First-principles data

In the lab, SnO2 (rutile, P42/mnm) shows an ionisation energy of 8.5 eV. We ran LDA on alpha-PbO2-type tin dioxide(001) surface (space group Pbcn) (5.2 Å film) and found that its ionization potential is 7.7 eV.
When Ti3VO8 (space group Cm) is calculated with PET-OMat-S+D3(BJ) (machine-learned potential), the V/N is 12 A^3/atom.
We ran PET-OMAD-S (machine-learned potential) on a freestanding sheet of NbWSn2S8 (space group Cm) (1 layer) (remark: doubtful: it includes the strain energy of another functional's geometry) and found that its formation energy per atom is -0.4 eV/atom.
When Mn2CoO3(001) surface (space group Immm) (4.5 Å film) is calculated with GGA-PBE, the net magnetization is 2.1 μB/atom.
Measurements on bulk CuAlTe2 (chalcopyrite, I-42d) find a band gap of 2.06 eV (300 K). We ran HSE on the (110) surface of CuAlTe2 (space group I-42d) (10.8 Å film) and found that its computed Eg (direct) is 2.068 eV.
When GeSiO4(100) surface (space group Cmmm) (9.2 Å film) is calculated with GGA-PBEsol, the ionization potential is 7.8 eV.
When a neutral O vacancy (VO) (6-fold site) in A-type lanthanum oxide (30-atom cell, O-rich) is calculated with r²SCAN, the energy of formation is 6.6 eV.
When TaNb5O15 (space group P1) is calculated with LAK (remark: doubtful: it includes the strain energy of another functional's geometry), the formation energy per atom is -3.0 eV/atom.